Simulation summary

GFN1-xTB (tight binding) run on Si9C [R3m] finished: volume = 19.8 Å³/atom
DFT (LDA) run on calcium palladium germanide CaPd2Ge2 [No. 139] finished: volume = 17.8 Å³/atom
HSEsol run on ZnLa2 [Cmcm] finished: volume = 29.7 Å³/atom
PET-MAD-S 1.6 (machine-learned potential) run on cesium aluminum chloride Cs2AlCl5 [No. 123] finished: volume = 33.7 Å³/atom
DFT (r2SCAN) run on orthorhombic platinum monosilicide finished: volume = 15.1 Å³/atom [observed: volume 14.79 Å³/atom (diffraction)]
PET-OMAD-S (machine-learned potential) run on Li2BeSnSe4 [I-4] finished: volume = 22.6 Å³/atom
WC run on potassium sodium sulfide KNaS [No. 194] finished: volume = 24.9 Å³/atom
DFT-PBEsol run on TiMo5 intermetallic [No. 164] finished: volume = 15.3 Å³/atom
PET-MAD-S 1.6 (machine-learned potential) run on Au2HgGeTe4 [No. 121], under uniaxial strain of -0.5% in the [100] direction finished: volume = 31.7 Å³/atom
rVV10 run on ordered SnS1.5Te0.5 [No. 31] finished: volume = 26.6 Å³/atom
r2SCAN+SOC run on LiMgLaPd2 intermetallic [No. 22] finished: volume = 20.4 Å³/atom
DFT-PBEsol run on BaIrNiCu intermetallic [No. 160], (0001) biaxial strain, ε = +0.8% finished: volume = 20.7 Å³/atom
HISS run on TiMoSi4C6 [No. 25] finished: volume = 11.0 Å³/atom
DFT (LDA) run on stannous telluride [No. 36] finished: volume = 30.4 Å³/atom [observed: SnTe (Fm-3m): volume 31.45 Å³/atom (diffraction)]
MS0 run on Sn6SiO8 [No. 216], under 7.5 GPa finished: volume = 16.0 Å³/atom [observed: Sn6SiO8 (P63mc) at ambient pressure: volume 18.77 Å³/atom (diffraction)]
TM run on hafnium tin oxide Hf3SnO8 [No. 215] finished: volume = 11.0 Å³/atom
MACE-MPA-0 (machine-learned potential) run on SrMg4S2O3 [No. 8] finished: volume = 15.9 Å³/atom
PET-OMAD-S+D3(BJ) (machine-learned potential) run on ordered MgS0.5Se0.5 [No. 166], (0001) biaxial strain, ε = -1% finished: volume = 17.8 Å³/atom
SevenNet-0 (machine-learned potential) run on PtNiGeSi [No. 26] finished: volume = 14.5 Å³/atom
DFT-PBEsol run on BeHF [No. 24] finished: volume = 10.5 Å³/atom
PBEsol+D3(BJ) run on cesium rubidium zinc telluride CsRbZnTe [No. 216] finished: volume = 36.9 Å³/atom
DFT (r2SCAN) run on K2TiWN4 [I-4] finished: volume = 17.4 Å³/atom
PBEsol+D3 run on Ca3Zn3BiAs2H3 [No. 146] finished: volume = 17.3 Å³/atom
MACE-MPA-0 (machine-learned potential) run on LaGaOSeS [No. 11] finished: volume = 19.7 Å³/atom